First-principles data

Compound	Space group	Case	Functional	Remark	Result	measured
Si	Ia-3	-	r2SCAN meta-GGA	-	v_t (polycrystal) 5.518 km s⁻¹; θ_D from the mean sound velocity 686.0 K	Debye temperature 517 K (polycrystal, calorimetric, low-temperature heat capacity); Si (Fd-3m): transverse speed of sound 5.84 km/s (approximate, anisotropic)
MoPtNiAl₃	Amm2	-	r2SCAN meta-GGA	-	DOS within ~0.2 eV of E_F 0.534 states/eV per atom	-
HgAl2Se4	Fd-3m	-	DFT (PBE)	-	bulk modulus B_0 62 GPa	HgAl2Se4 (defect chalcopyrite, I-4): bulk modulus 66 GPa
Al2Cu	I4/mmm	-	r²SCAN+D3(BJ)	-	DOS within ~0.2 eV of E_F 0.350 states/eV per atom	-
Mg2CdZn3Te6	P3m1	-	HSE06@PBE	-	calculated E_gap 1.8 eV	-
TaRhCo₂	P4/mmm	-	PET-OMat-S (machine-learned potential)	-	bulk modulus B_0 240 GPa	-
ordered Zr₀.₂₅Ti₀.₇₅O₂	C222	ε_biax = +0.8% in the (010) plane	GFN1-xTB (tight binding)	doubtful	electron band mass 1.28 mₑ	-
ordered Cd₀.₈Zn₀.₂Te	R3m	-	PET-MAD-S 1.6 (machine-learned potential)	-	arithmetic mean of the Voigt and Reuss shear moduli 13.45 GPa; isotropic Young's modulus in the Voigt–Reuss–Hill (VRH) scheme 36.21 GPa; elastic modulus C11 60.35 GPa; elastic modulus C12 29.15 GPa; elastic modulus C13 26.21 GPa; elastic modulus C33 69.89 GPa	-